Within r2SCAN+rVV10, B2AsP [P3m1] is found to have a bulk elastic modulus of 157 GPa.

Experimentally, WO3 (monoclinic, P21/c) has a band gap of 2.8 eV. Within PBE0, WO3 [P63cm] is found to have a computed band gap of 4.23 eV.

Within DFT-r2SCAN, EuMn2AsN [Cmcm] (remark: the magnetic order is undecided) is found to have a maximum magnetic moment on an individual atom of 6.64 μ_B, a magnetization of 1.00 T, a magnitude of the spin polarization at the Fermi level of 73 % and an energy of the lowest non-ferromagnetic order relative to the ferromagnetic state of -243 meV per magnetic atom.

Within DFT-r2SCAN, LiSrAlN2 [P21/c] is found to have a magnetic moment of 0.00 μB per atom.

Within DFT-r2SCAN, Hf12N13 [R-3] is found to have a shear modulus of elasticity of 171 GPa and a Young's modulus of elasticity of 423 GPa.

In experiments on LaAsO4 (P21/c), the formation enthalpy is -1556.9 kJ/mol (298 K). LaAsO4 [I41/amd] was studied in DFT-r2SCAN, where its ΔEf equals -2.59 eV/atom.

Within a Pourbaix diagram (r2SCAN+rVV10, with tabulated energies of ions and oxides), Ba2FeS4 [Pnma] (pH: 7) is found to have a Pourbaix decomposition energy at pH 7 and 0 V of 0.34 eV/atom, a dissolved plus gaseous atom fraction on an O- and H-free basis (pH = 7, E = 0 V) of 100 % and a volume of oxygen-bearing solid decomposition products relative to the original volume at 0 V and pH 7 of 0.0.

Measurements on BaNb2O6 (C2221) find a band gap of 3.77 eV (powder, diffuse reflectance). Within DFT-HSE06, BaNb2O6 [P-31m] is found to have a computed smallest valence-to-conduction band separation at the same k-point of 5.19 eV and a computed fundamental gap including spin–orbit effects of 4.93 eV.

Within DFT-r2SCAN, Y8Ga15Sb [P3m1] is found to have a D_calc of 6.14 g/cm^3, an atomisation energy per atom of 4.01 eV/atom and a DOS at the Fermi level of 0.331 per eV per atom.

Within DFT-r2SCAN, Cs2BeSiTe4 [C2] is found to have a D_calc of 4.25 g/cm^3, an E_compound − E_competing phases of 1 meV/atom and an atomisation energy per atom of 3.12 eV/atom.

the La3Ga5NbO14(1 0 0) surface [C2] was studied in DFT-r2SCAN, where its adsorption energy for CO bound to a cationic metal or metalloid centre equals -0.36 eV.

Experimentally, LiYF4 (I41/a) has a volume of 11.93 Å³/atom (diffraction). LiYF4 [I41/a] was studied in DFT-r2SCAN, where its mean atomic volume equals 11.9 Å³/atom.

Within DFT-r2SCAN, Ta3VSb12O32 [P1] is found to have a mean atomic volume of 13.2 Å³/atom.

TaCo2Zn [Fm-3m] (double counting: fixed, kelvin: 600) was studied in r2SCAN+DMFT at 600 K with a fixed double counting, where its magnetic-ion contribution to the states at the poorer edge of the DMFT gap (0 if there is no gap or a wide band sets it) equals 0.00 %.

FeTiO3 [P-1] was studied in r2SCAN+U, where its shear modulus of elasticity equals 67 GPa and its Young's modulus of elasticity equals 178 GPa.

RaTaO3 [Pm-3m] was studied in r2SCAN+rVV10, where its D_calc equals 10.78 g/cm^3, its E_compound − E_competing phases equals 46 meV/atom, its atomisation energy per atom equals 6.83 eV/atom and its DOS at the Fermi level equals 0.24 per eV per atom.